{"compound": "Sn2SrRb2Te4", "space_group": "C2/m", "method": "HSE06", "calculated band gap E_g [eV]": 1.04}
{"compound": "CdCaAs", "space_group": "C2/m", "method": "PBEsol", "remark": "doubtful", "m_h* (harmonic average over directions) [mₑ]": 0.528}
{"compound": "TlC4O2F2", "space_group": "P-1", "method": "r²SCAN", "longest Tl–neighbour distance in the first coordination sphere [angstrom]": 3.303}
{"compound": "Co4Sc5Si", "space_group": "P4/mmm", "method": "SevenNet-l3i5 (machine-learned potential)", "remark": "without LO-TO splitting", "highest-frequency Γ mode without LO–TO splitting [1/cm]": 295}
{"compound": "ZrTaCSn", "space_group": "P3m1", "method": "PBEsol", "enthalpy of formation [eV/atom]": -0.67}
{"compound": "NbPt3", "space_group": "P21/m", "system": "-2.4% biaxial strain in the (010) plane", "method": "PBEsol", "volume per atom [Å3/atom]": 15.0, "experiment": "unstrained NbPt3 (P21/m): volume 15.35 Å³/atom (diffraction)"}
{"compound": "Sb2PTe3", "space_group": "Cm", "system": "+1% uniaxial strain along [001]", "method": "rVV10", "remark": "doubtful: the cells may differ in a second way, such as a distortion that only some of them made, so their differences needn't come from the stated change", "volume per atom [Å3/atom]": 31.7}
{"compound": "Mn7Pt", "space_group": "P-6m2", "method": "r²SCAN", "calculated band gap E_g [eV]": 0.00}